Simulation summary

Calculations on the tungsten aluminum germanide WAl6Ge [Pm-3] with DFT (r2SCAN) yield a density of 5.57 g/cm³, an energy above competing phases of 50 meV/atom, a cohesive energy of 4.26 eV/atom and a states at Fermi level of 0.31 per eV per atom.
Calculations on the (110) surface of thorium magnesium carbide ThMgC [P4/nmm] with DFT (r2SCAN) yield a surface energy of 0.86 J/m².
Calculations on the rubidium sulfide Rb2S2 [P-62m] with hybrid DFT (HSE06) yield a calculated band gap of 2.65 eV.
With r2SCAN+rVV10, we obtain for the lead cadmium selenide Pb3CdSe4 [Pm-3m] a shear modulus of 29.3 GPa and a Young's modulus of 75 GPa.
With DFT (r2SCAN), we obtain for the barium calcium platinum boride BaCaPt8B2 [P6/mmm] a volume of 16.7 Å³ per atom.
With r2SCAN+rVV10, we obtain for BiSb3Se6 [Pmc21] a bulk modulus of 27 GPa.
With the RPA on a second structure type (on r2SCAN's orbitals), we obtain for rock salt CdO a relative energy of the zinc-blende form by the RPA of 93 meV per atom.
Calculations on ordered AlSb0.5P0.5 [P-4m2] with hybrid DFT (HSE06) yield a calculated least direct gap of 1.24 eV.
Calculations on SrLaMgRuO6 [Pc] with DFT (r2SCAN) yield a magnetic moment of 0.00 μB per atom.
With hybrid DFT (HSE06), we obtain for the magnesium nitride Mg3N2 [Pn-3m] a calculated least direct gap of 2.40 eV. Experimentally, Mg3N2 (Ia-3) has a band gap of 2.8 eV.
With hybrid DFT (HSE06), we obtain for the rubidium strontium chloride RbSrCl3 [R-3] a calculated band gap of 6.64 eV.
With diffusion Monte Carlo on cohesion (with LDA's fixed nodes, against r2SCAN), we obtain for Ca2PN3 [Cmce] a correction by diffusion Monte Carlo to the cohesive energy of -0.14 eV per atom.
Calculations on the (210) surface of FeSi-type OsSi [P213] with DFT (r2SCAN) yield a surface energy of 2.53 J/m².
With DFT (r2SCAN), we obtain for the chromium telluride CrTe3 [P21/c] a bulk modulus of 19 GPa.
With r2SCAN+U+rVV10, we obtain for the niobium vanadium chloride NbVCl6 [P2/m] a formation energy of -1.53 eV per atom.
Calculations on TiO(SO4)·H2O [P212121] with r2SCAN+rVV10 yield a bulk modulus of 44 GPa.
Calculations on Sr2PF [Pmmn] with AFQMC on the volume (with the RPA's size correction) yield a bulk modulus by AFQMC of 50.4 GPa, a volume by AFQMC of 25.33 Å³ per atom and a correction by AFQMC to the volume of -0.9 %.
With hybrid DFT (HSE06), we obtain for the copper magnesium gallium sulfide CuMg2GaS4 [I-42m] a calculated least direct gap of 2.96 eV and a calculated band gap with spin-orbit coupling of 2.95 eV.
Calculations on the magnesium chromium fluoride MgCrF6 [R-3] with derived from the RPA on the spins' coupling (on r2SCAN+U's orbitals) (remark: too small to rank the orders) yield a lead of the best antiparallel order over parallel spins by the RPA of 2 meV per magnetic atom.
With the RPA on formation and cohesion (on r2SCAN's orbitals), we obtain for SrZn2O3 [Immm] a formation energy by the RPA of -2.14 eV per atom and a cohesive energy by the RPA of 3.99 eV per atom.
Calculations on the Sr-Pd-Sn compound SrPdSn [Pnma] (spin-unpolarized) with DFT (r2SCAN) yield a shear modulus of 23.7 GPa and a Young's modulus of 63.1 GPa.
Calculations on the Zr-Zn-Pb compound Zr5ZnPb3 [P63/mcm] with DFT (r2SCAN) yield a shear modulus of 68 GPa and a Young's modulus of 170 GPa.
Calculations on Nowotny–Juza LiCdAs with hybrid DFT (HSE06) yield a calculated band gap of 0.69 eV.
With DFT (r2SCAN), we obtain for CaAgAsO4 [Cmcm] a volume of 13.9 Å³ per atom.
With r2SCANh, we obtain for RbCuZrS3 [Cmcm] a magnetic moment of 0.00 μB per atom.
Calculations on the nickel osmium oxide NiOsO4 [Cmmm] (temperature: 300, mass of: Os, mass: 58.7) with Boltzmann equation in r2SCAN, with Os's mass set to 58.7 (remark: without scattering by electrons or spins) yield a lattice thermal conductivity along b at 300 K by the Boltzmann equation in r2SCAN, with one element's mass changed of 19.24 W/(m K) and a lattice thermal conductivity along c at 300 K by the Boltzmann equation in r2SCAN, with one element's mass changed of 35.90 W/(m K).
Calculations on L12 MnZn3 [Pm-3m] with the RPA on formation and cohesion (on r2SCAN's orbitals) yield a cohesive energy by the RPA of 1.51 eV per atom.
Calculations on β-Zn2V2O7 [C2/m] with DFT (r2SCAN) yield a volume of 12.1 Å³ per atom. When Zn2V2O7 (C2/m) is measured, the volume is 12.71 Å³/atom (diffraction).
With r2SCAN+rVV10, we obtain for Mg2HgTe2Se [Cmc21] a magnetic moment of 0.00 μB per atom.
Calculations on the (100) surface of lithium yttrium aluminum oxide LiY2AlO [P4/mmm] with DFT (r2SCAN) yield a surface energy of 1.21 J/m².
Calculations on K3OBr [Pm-3m] with DFT (r2SCAN) yield a shear modulus of 14 GPa and a Young's modulus of 36 GPa.
Calculations on Mn2CoSi [I-4m2] with DFT (r2SCAN) yield a magnetic moment of 0.25 μB per atom.